Simulation summary

| Crystal | Symmetry | System | Functional | Remark | Result | experiment |
|---|---|---|---|---|---|---|
| Hg3ZnSTe3 | R3m, No. 160 | - | r2SCAN+D4 | - | volume 30.9 Å³ per atom | - |
| In2Ga3AlP6 | P-4m2, No. 115 | - | r²SCAN | doubtful | electron effective mass 0.21 electron masses | - |
| AlAsS4 | I-4, No. 82 | - | GGA-PBEsol | - | lowest optical phonon at the zone centre (negative if imaginary) 87.80 cm⁻¹; mean lattice thermal conductivity at 300 K 3.752 W/(m K); lattice thermal conductivity across the c axis at 300 K 3.295 W/(m K); lattice thermal conductivity along the c axis at 300 K 4.667 W/(m K); mean lattice thermal conductivity at 300 K with a single isotope of each element 3.767 W/(m K) | - |
| Ba2NF | R-3m | +0.8% biaxial strain in the (0001) plane | vdW-DF2 | - | energy relative to the unstrained cell 0.748 meV/atom; mean in-plane stress, positive in tension 0.734 GPa | - |
| Mg2CdZnS4 | P-4m2 | - | PET-OMat-S+D3(BJ) (machine-learned potential) | without LO-TO splitting | highest zone-center phonon 410 cm⁻¹ | - |
| CaMgAgEu | F-43m, No. 216 | - | PET-OMat-S (machine-learned potential) | not the ground state | bulk modulus 28 GPa | - |
| Sr2MoWO8 | I-4, No. 82 | - | HSE | doubtful: it includes the strain energy of another functional's geometry | energy of mixing from SrWO4 and SrMoO4 in the I41/a structure 0.152 meV/atom | - |
| rock-salt PbTe | Fm-3m | +2.4% uniaxial strain along [111] | GFN1-xTB (tight binding) | - | volume 30.2 Å³ per atom | unstrained PbTe (Fm-3m): volume = 29.18 Å³/atom (diffraction) |